Task: estimate the HSE result for Sn incorporated on the Pt sublattice (Sn_Pt) in MoPt2-type WPt₂ (1 in 18).
Answer: substitution energy 2.0 eV

Task: estimate the r²SCAN result for O incorporated on the S sublattice (O_S) in CuHfNS (No. 166) (1 in 8).
Answer: lattice constant a 3.603 Å, lattice constant c 29.31 Å, mean distance from the doped site to its 4 nearest neighbours 2.216 Å and change in volume per atom -1.999 %

Task: estimate the MACE-MPA-0 (machine-learned potential) result for a neutral Ru antisite on the Rh site (Ru_Rh) in TaRu₂Rh (No. 123) (32-atom cell, from the pure elements).
Answer: defect formation energy 0.5 eV

Q: What does r²SCAN give for TiPt7 (C2/m)?
A: The lattice constant a is 5.548 Å, the lattice constant b is 5.547 Å and the lattice constant c is 8.364 Å.

Q: What does GGA-PBEsol give for a (100) slab of Y₂Ag₂Sn (No. 127) (15.2 Å film)?
A: The density of states within about 0.2 eV of the Fermi level is 0.753 states/eV per atom.

Task: estimate the OFR2 result for a neutral Zn antisite on the Ni site (Zn_Ni) in NiZnAs (No. 129) (24-atom cell, from the pure elements) (remark: doubtful: it includes the strain energy of another functional's geometry).
Answer: defect formation energy 0.9 eV

Q: What does r²SCAN give for Se incorporated on the Br sublattice (Se_Br) in vacancy-ordered double perovskite Cs₂TeBr₆ (1 in 24)?
A: The lattice constant a is 11.05 Å, the mean distance from the doped site to its nearest neighbour is 2.432 Å and the change in volume per atom is -0.586 %.

Task: estimate the LDA (VWN) result for L21 TiCo₂Al.
Answer: density of states within about 0.4 eV of the Fermi level 0.712 states/eV per atom, spin polarisation near the Fermi level 18.20 % and largest spin moment on one atom 0.392 μB
Experiment gives TiCo2Al (Fm-3m) an ordered moment of 0.35 μB (for Co).

Task: estimate the GGA-PBEsol result for BaAu₂Ga₂ (No. 139).
Answer: energy of formation -0.6 eV per atom

Q: What does DSH give for Li₄CuCl₅ (No. 160) (remark: doubtful: the k-mesh, or the interpolation on it, may be too coarse)?
A: The theoretical widest gap near the Fermi level is 6.946 eV and the theoretical gap between filled and empty levels is 6.946 eV.

Q: What does HSE06+D3(BJ) give for a sheet of ordered PtSe₁.₄Te₀.₆ (No. 8) (1 layer) (remark: doubtful: this k-mesh is coarse for a metal)?
A: The ionization potential is 5.9 eV.

Q: What does HSE give for a neutral Si vacancy in Ba2Ir2SnSi (P4mm) (24-atom cell, from the pure elements) (remark: doubtful: it includes the strain energy of another functional's geometry)?
A: The defect formation energy is 4.0 eV.

Task: estimate the HSE result for Zn substituting for Cd in a sheet of CdBr2 (1 in 12).
Answer: electron affinity 3.5 eV

Q: What does GGA-PBEsol give for Fe substituting for Ru (next to 4 Al and 4 Ti) in Ti3Ru4Al (Pmmm) (1 in 16)?
A: The substitution energy is 0.7 eV.

Task: estimate the optB88-vdW result for a sheet of SnPt₃S₄Se₄ (No. 8) (2 layers) (remark: doubtful).
Answer: ionization potential 5.9 eV

Task: estimate the LDA result for a (100) slab of Cd₅OS₄ (No. 119) (8.1 Å film) (remark: doubtful: the cells may differ in a second way, such as a distortion that only some of them made, so their differences needn't come from the stated change).
Answer: electron affinity 4.9 eV

Task: estimate the HISS result for a (112̄0) slab of SrMg₂As₂ (No. 164) (17.6 Å film).
Answer: theoretical smallest direct gap 2.256 eV

Task: estimate the r²SCAN result for the neutral Al vacancy (V_Al) (site 2 of 2) in Sr₃Al₂Hf₃O₁₂ (No. 146) (40-atom cell).
Answer: mean outward shift of the defect site's first shell of neighbours 0.220 Å and largest shift of a host atom 0.314 Å

Q: What does LDA give for a (112̄0) slab of LaSeF (No. 194) (8.4 Å film)?
A: The ionization potential is 5.2 eV.

Q: What does HISS give for a (001) slab of ScZrGe (No. 129) (22.5 Å film) (remark: doubtful: it includes the strain energy of another functional's geometry)?
A: The surface energy is 1.0 J/m².

Q: What does r²SCAN give for a (100) slab of orthorhombic CrB (5.8 Å film)?
A: The surface energy is 4.3 J/m².

Task: estimate the GGA-PBEsol result for RhCu₃Al₆ (No. 156).
Answer: energy of formation -0.4 eV per atom

Q: What does r2SCAN+rVV10 give for NbCo2Cu (Fm-3m)?
A: The density of states within about 0.4 eV of the Fermi level is 0.486 states/eV per atom.

Task: estimate the r2SCAN+rVV10 result for a (001) slab of FeNb₂O₆ (No. 12) (17.9 Å film).
Answer: largest spin moment on one atom 3.454 μB